PBEsol+SOC gives Sn$_2$Si$_2$Ge [R3m, no. 160] (-2.4% uniaxial strain along [0001], other dimensions held) a computed band gap of 0.00 eV.

MS-PBEl predicts that Nb$_6$CN$_2$ [P$\bar{3}$1m, no. 162] has a volume of 13.6 Å3/atom.

GGA-PBEsol predicts that BeZn3Se3Te [R3m] has a lowest zone-centre optic mode frequency (negative when imaginary) of 40.32 cm-1.

r²SCAN predicts that thortveitite (Sc$_2$Si$_2$O$_7$) [C2/m, no. 12] has a lowest zone-centre optic mode frequency (negative when imaginary) of 141.6 cm-1, an average lattice thermal conductivity at 300 K of 11.12 W/mK and an average κ$_L$ at 300 K (isotopically pure) of 11.13 W/mK. When Sc2Si2O7 (C2/m) is measured, the thermal conductivity is 9.3 W/(m K) (polycrystal, 295 K, steady-state thermoreflectance).

DFT-LDA gives TaWTiRu [F-43m] a computed band gap of 0.00 eV.

EAM (force field) predicts that tetrataenite (NiFe) (remark: without LO-TO splitting) has a highest phonon wavenumber at q = 0 (without LO–TO splitting) of 297 cm-1.

vdW-DF2 predicts that Ba$_3$PtN [Pm$\bar{3}$m, no. 221] has a ΔH$_f$ of -0.68 eV atom⁻¹.

r²SCAN predicts that Ba$_4$Cd$_2$Bi$_3$As [Cm, no. 8] has a volume of 38.5 Å3/atom.

PET-MAD-S 1.6 (machine-learned potential) gives MgCuZn2 [I4/mmm] (remark: without LO-TO splitting) a highest phonon wavenumber at q = 0 (without LO–TO splitting) of 302 cm-1.

DFT-LDA predicts that CaFe2Si2N [I4/mmm] has a net spin moment of 0.44 Bohr magnetons per atom.

r²SCAN+SOC predicts that Ca$_4$As$_2$BrI [R$\bar{3}$m, no. 166] has a computed E$_g$ (direct) of 2.147 eV.

vdW-DF2 predicts that RhSn$_2$ [Fm$\bar{3}$m, no. 225] has a mean density of states in a window of roughly ±0.2 eV centred on E$_F$ of 0.511 states/eV per atom, a mean carrier speed at the Fermi energy of 7.036 10⁵ m/s, a shear modulus (VRH average) of 20.01 GPa, a Hill Young's modulus E$_H$ of 54.56 GPa, an elastic stiffness coefficient c$_{11}$ of 100.3 GPa and an elastic stiffness coefficient c$_{12}$ of 49.81 GPa.